Simulation summary

Within PBE, Sr2HfSnO6 [C2/m] (+1% biaxial strain in the (001) plane) is found to have a volume of 14.0 Å³/atom.
NaBiF4 [R-3m] was studied in PBE+D3, where its volume equals 15.7 Å³/atom.
MgPb [P6_3/mmc] was studied in PBE, where its volume equals 28.8 Å³/atom.
SrSnO3 [Imma] was studied in LAK, where its volume equals 13.5 Å³/atom. Experiment gives SrSnO3 (Pnma) a volume of 13.07 Å³/atom (diffraction).
ordered W0.75Mo0.25S2 [Pmm2] (biaxially strained by -2.4% in the (010) plane) was studied in PBE+D3(BJ), where its volume equals 16.7 Å³/atom.
Within SevenNet-l3i5 (machine-learned potential), ordered Mg0.5Zn0.5Se [P3m1] is found to have a volume of 25.4 Å³/atom.
tetragonal NaTaO3 was studied in CHGNet 0.3.0 (machine-learned potential), where its volume equals 12.3 Å³/atom. Experimentally, NaTaO3 (Pnma) has a volume of 12.54 Å³/atom (diffraction).
ilmenite-type ZnTiO3 [R-3] (uniaxial strain ε = +1.6% along [11-20]) was studied in rigid-ion Morse (force field), where its volume equals 10.4 Å³/atom.
Within GFN1-xTB (tight binding), Si5C [I-4m2] (uniaxial strain ε = +2% along [001]) is found to have a volume of 18.0 Å³/atom.
Within PBE+D3(BJ), ordered WS1.5Se0.5 [P2_1/m] is found to have a volume of 18.0 Å³/atom.
CsICl2 [R-3m] was studied in PBE, where its volume equals 38.6 Å³/atom. In experiments on it, the volume is 35.27 Å³/atom (diffraction).
ordered Si0.5Ge0.5 [R3m] was studied in PET-OMat-S (machine-learned potential), where its volume equals 22.0 Å³/atom.